First-principles data

| Compound | Symmetry | System | Method | Remark | CBM effective mass [m_0] | lab value |
|---|---|---|---|---|---|---|
| α-Si3N4 | - | +1% biaxial strain in the (0001) plane | GFN1-xTB (tight binding) | - | 0.85 | Si3N4 (amorphous): electron mass = 0.5 m_e (film, approximate value) |
| rock salt AgCl | - | +0.75% uniaxial strain along [110] | GFN1-xTB (tight binding) | - | 0.74 | unstrained AgCl (Fm-3m): electron mass = 0.43 m_e (polaron) |
| tetragonal ordered Hf0.5Zr0.5Ge0.5Si0.5O4 | I-4 | +1.6% biaxial strain in the (001) plane | PBE | - | 1.67 | - |
| KSrIn3P4 | P-43m | - | PBE | - | 0.07 | - |
| antifluorite Mg2Ge | - | - | PBE | - | 0.21 | electron mass = 0.18 m_e (quoted in a review) |
| trigonal Al2 In1 Sb3 | P3m1 | at 4.5 GPa | LDA | - | 0.32 | - |
| orthorhombic La1 Na1 O6 Zr2 | Pmma | - | PBE | doubtful | 0.79 | - |
| monoclinic ordered Mg0.25Cd0.5Hg0.25Te | Cm | -1.2% uniaxial strain along [001] | WC | - | 0.07 | - |